First-principles data

DFT (PBEsol) run on orthorhombic CsKAs3 (space group Fmmm), lattice parameters set to CsKSb3 values finished: calculated smallest direct gap = 0.568 eV
PBEsol+SOC run on Pd4Ge (space group P4/nbm) finished: calculated band gap = 0.0 eV
MACE-MPA-0 (machine-learned potential) run on orthorhombic BaMg5Hg2 (space group Immm) finished: volume = 27 Å³/atom
DFT (PBEsol) run on orthorhombic KInS2 (space group Pna21), under biaxial strain of +2% in the (100) plane finished: volume = 29 Å³/atom; vs experiment: unstrained KInS2 (C2/c): volume = 27.91 Å³/atom (diffraction)
r2SCAN+D3(BJ)-ATM run on trigonal TiVS4 (space group P-3m1) finished: density of states within about 0.2 eV of the Fermi level = 0.223 states/eV per atom, spin polarisation near the Fermi level = 69.53 %, largest spin moment on one atom = 1.092 μB, orbital moment of the most magnetic element = -0.013 μB
rVV10 run on rhombohedral Bi2SbGaS6 (space group R3m), at 6 gigapascals finished: volume = 22 Å³/atom
SevenNet-l3i5 (machine-learned potential) run on tetragonal Co7CuN2 (space group P4/mmm) finished: volume = 10 Å³/atom
AM05 run on UPt2Ge2 (space group I4/mmm) (remark: doubtful: it includes the strain energy of another functional's geometry) finished: energy of formation = -0.4 eV/atom
DFT (PBEsol) run on monoclinic Bi3SbS3 (space group P21/m), under biaxial strain of -2% in the (100) plane finished: volume = 29 Å³/atom
HSE06 hybrid DFT run on monoclinic Mg4NiPtS8 (space group C2/m), +1.6% [100] uniaxial strain, lateral dimensions fixed finished: calculated band gap = 0.0 eV
r2SCAN meta-GGA run on orthorhombic TaW2C (space group Cmmm) (remark: without LO-TO splitting) finished: top optical phonon = 783 cm-1
r2SCAN meta-GGA run on orthorhombic BaPbZr2O6 (space group Pmm2) (remark: doubtful) finished: hole mass (harmonic mean over directions) = 1.745 m_e